Simulation summary

According to PBEsol, Th3P4-type Zr3N4 has a V/N of 10.8 Å3/atom. Measurements on it find a volume of 10.94 Å³/atom (diffraction).